Task: estimate the LDA result for MgIrGa (I4mm, #107).
Answer: lowest optical phonon frequency at Γ (imaginary shown as negative) 172.0 1/cm

Measurements on unstrained VPt3 (phase not stated) find an ordered moment of 1 μB (for V, 1.7 K, atomically ordered).
Q: What does HSE06 give for D022 VPt$_3$ (ε$_{biax}$ = +3% in the (100) plane, all other strains zero)?
A: The N(E) within ~0.2 eV of E$_F$ is 0.627 states/eV per atom, the spin polarisation near the Fermi level is 49.24 %, the maximum local spin moment is 2.054 Bohr magnetons, the strain energy E$_s$ is 37.47 meV atom⁻¹ and the ⟨σ$_∥$⟩ (tension positive) is 12.47 GPa.

Measurements on LaScO3 (Pnma) find a band gap of 6.0 eV (onset of optical conductivity).
Q: What does B3PW91 give for LaScO$_3$ (R$\bar{3}$, #148)?
A: The computed lowest direct bandgap is 6.048 eV.

Task: estimate the PBEsol result for Mo$_2$Ru$_4$AgAl (R$\bar{3}$m, #166).
Answer: N(E) within ~0.2 eV of E$_F$ 0.347 states/eV per atom, G$_{VRH}$ 87.52 GPa, aggregate Young's modulus Y (VRH) 236.6 GPa, C11 400.2 GPa, C12 225.1 GPa and C13 182.4 GPa

In experiments on MnV2O4 (Fd-3m), the ordered moment is 4.2 μB (for Mn, roughly, at 5 K, by neutron diffraction, on a powder).
Q: What does WC give for MnV$_2$O$_4$ (Fd$\bar{3}$m, #227) (remark: not the ground state)?
A: The N(E) within ~0.4 eV of E$_F$ is 0.782 states/eV per atom, the spin polarisation near the Fermi level is 76.62 % and the maximum local spin moment is 3.822 Bohr magnetons.

Task: estimate the PBEsol result for Ti$_2$CSi (P6$_3$/mmc, #194) (biaxial ε$_∥$ = +1%, (0001) plane).
Answer: lowest optical phonon frequency at Γ (imaginary shown as negative) 121.3 1/cm

Q: What does PBEsol give for Ba$_3$NiO$_4$ (R$\bar{3}$c, #167) (uniaxially strained by +1.2% along [11$\bar{2}$0]) (remark: without LO-TO splitting)?
A: The top zone-centre optical mode is 599 1/cm.

Q: What does MACE-MPA-0 (machine-learned potential) give for K$_2$Ag$_2$ZrS$_4$ (C222, #21)?
A: The formation energy is -1.00 eV per atom.

Task: estimate the PET-OMat-S (machine-learned potential) result for Co$_2$Pd$_5$Pt (I4/mmm, #139).
Answer: average volume per atom 14.4 A^3/atom

Q: What does r²SCAN give for TiZrB4 (P6/mmm)?
A: The theoretical density is 5.363 g/cm^3, the average nearest-neighbor distance is 2.015 angstrom, the lattice parameter a is 3.097 angstrom, the cell length c is 6.796 angstrom and the average distance from the Ti site to its 12 nearest neighbors is 2.392 angstrom.

Task: estimate the LDA result for delafossite AgInO$_2$ (uniaxially strained by -1% along [11$\bar{2}$0]).
Answer: strain energy E$_s$ 0.605 meV atom⁻¹ and σ (uniaxial, tension positive) -1.356 GPa

Q: What does r²SCAN give for BeZn3Te4 (P-43m) (+3% biaxial strain in the (001) plane, other dimensions held)?
A: The lowest optical phonon frequency at Γ (imaginary shown as negative) is 62.37 1/cm, the mean clamped-ion dielectric constant is 7.637 and the orientationally averaged refractive index in the long-wavelength limit is 2.764.

Task: estimate the GLLB-SC result for GeSi$_5$ (I$\bar{4}$m2, #119) (uniaxially strained by -2.4% along [001]).
Answer: computed lowest direct bandgap 0.559 eV

Task: estimate the HSE06 result for SiGeO4 (I41md).
Answer: computed lowest direct bandgap 5.290 eV

Q: What does r2SCAN+rVV10 give for Ni$_2$SnPbO$_6$ (R3, #146)?
A: The net magnetic moment μ is 0.40 μB per atom.

Task: estimate the PET-OMAD-S (machine-learned potential) result for La$_2$B$_3$C (Imm2, #44).
Answer: average volume per atom 12.7 A^3/atom

Task: estimate the HISS result for Ga$_2$SiSe (I$\bar{4}$2d, #122).
Answer: computed bandgap 2.07 eV

Q: What does N12 give for CuBC4N4 (P-43m) (+2.4% biaxial strain in the (111) plane, other dimensions held) (remark: without LO-TO splitting)?
A: The top zone-centre optical mode is 2337 1/cm.

Task: estimate the PBEsol+D3(BJ) result for Mg$_7$Se$_2$Te$_5$ (R3m, #160).
Answer: computed bandgap 1.90 eV

Task: estimate the PBEsol result for IrSbSe (Pmn2$_1$, #31).
Answer: formation energy -0.44 eV per atom

As measured, unstrained Ti (P63/mmc) has a volume of 17.66 Å³/atom (diffraction).
Task: estimate the HISS result for alpha-Ti (P6$_3$/mmc, #194) (uniaxially strained by +1% along [0001]).
Answer: average volume per atom 17.2 A^3/atom

Q: What does AM05 give for Ti2Cd (I4/mmm)?
A: The lowest optical phonon frequency at Γ (imaginary shown as negative) is 115.5 1/cm.

Q: What does TM give for GaAsO$_3$ (R3m, #160) (remark: doubtful: the cell isn't fully relaxed)?
A: The m$_h$* (harmonic average over directions) is 1.592 m_0.

Q: What does r²SCAN give for In$_2$GaP$_2$Sb (I$\bar{4}$m2, #119) (under 2 GPa) (remark: without LO-TO splitting)?
A: The top zone-centre optical mode is 327 1/cm.

Task: estimate the r²SCAN result for Rb$_2$GeSeTe (P2$_1$/m, #11).
Answer: electron effective mass m* 0.36 m_0

Task: estimate the rVV10 result for NbWSSe$_3$ (P3m1, #156) (biaxial ε$_∥$ = +0.8%, (0001) plane).
Answer: average volume per atom 21.7 A^3/atom

Q: What does PBEsol give for In2Al3N2Sb3 (R3m)?
A: The formation energy is 0.13 eV per atom.

Task: estimate the HSE06 result for Sn$_3$Ge$_4$C (P3m1, #156) (uniaxially strained by +1% along [0001]).
Answer: average volume per atom 24.1 A^3/atom

Q: What does PBEsol give for MoPt$_8$ (I4/mmm, #139)?
A: The bulk modulus is 291 GPa.

In experiments on unstrained ZrSe3 (ZrSe3 type, P21/m), the optical gap is 1.2 eV (optical absorption).
Q: What does HSE06+D3(BJ) give for ZrSe$_3$ (P2$_1$/m, #11) (ε$_{biax}$ = +3% in the (001) plane, all other strains zero)?
A: The computed bandgap is 1.17 eV.

Task: estimate the rev-vdW-DF2 result for ordered CGe$_{0.5}$Si$_{3.5}$ (Imm2, #44).
Answer: average volume per atom 16.3 A^3/atom

Q: What does HSE06 give for CsH$_2$N (P2$_1$/m, #11)?
A: The computed lowest direct bandgap is 3.417 eV.